PBEsol gives CsRbSnI6 in F-43m a lattice constant a of 11.51 Å, a density of 4.783 g/cm³ and a mean distance to the nearest neighbour of 3.136 Å.
PBE gives LuAg2GaO4 in P1 a volume of 14.1 Å³/atom.
LDA predicts that Ta4NiAl11 in C222 has a longest distance from Al to its first shell of neighbours of 2.890 Å.
PBEsol predicts that NiFe in R-3m (+1.5% biaxial strain in the (0001) plane, other dimensions held) (remark: doubtful) has an energy relative to the unstrained cell of 6.732 meV/atom.
PBE predicts that SnPS3 in P21/c has a computed smallest direct gap of 1.888 eV.
revPBE gives 6R-CaSi2 a density of states within about 0.2 eV of the Fermi level of 0.167 states/eV per atom.
r2SCAN predicts that Ru2Pt in C2/m has a shortest distance from Pt to its first shell of neighbours of 2.665 Å and a longest distance from Pt to its first shell of neighbours of 2.814 Å.
PW91 gives δ′-NbN a volume of 10.7 Å³/atom. In experiments on NbN (P63/mmc), the volume is 10.55 Å³/atom (diffraction).
r2SCAN gives ordered In0.25Ga0.75As in Amm2 (remark: without LO-TO splitting) a highest zone-center phonon of 255 cm-1.
PBEsol predicts that In2GaP2As in P3m1 has a shear modulus (Hill average) of 34.92 GPa, a Young's modulus (Hill average) of 89.24 GPa, an elastic constant C11 of 119.4 GPa, an elastic constant C12 of 43.20 GPa and an elastic constant C13 of 36.39 GPa.
rev-vdW-DF2 predicts that a free-standing 2D crystal of WSeTe (remark: doubtful) has an ionization potential of 5.41 eV.
PBE gives TlIn3SbBi3 in Amm2 a volume of 30.9 Å³/atom.
PBE gives BaGeMoO6 in P312 a lowest optical phonon at the zone centre (negative if imaginary) of -54.85 cm⁻¹.
PBEsol predicts that SnGe3 in P3m1 (+1.6% biaxial strain in the (0001) plane) has a lattice constant a of 4.221 Å, a lattice constant c of 6.836 Å, a density of 5.300 g/cm³, a mean distance to the nearest neighbour of 2.531 Å, a shortest distance from Sn to its first shell of neighbours of 2.612 Å and a longest distance from Sn to its first shell of neighbours of 2.658 Å.
PBE predicts that Li3Br2I in I4/mmm has a hole mass (harmonic mean over directions) of 0.723 m_e.
MACE-MPA-0 (machine-learned potential) predicts that Cr3Nb3Si2 in R32 (remark: without LO-TO splitting) has a highest zone-center phonon of 298 cm-1.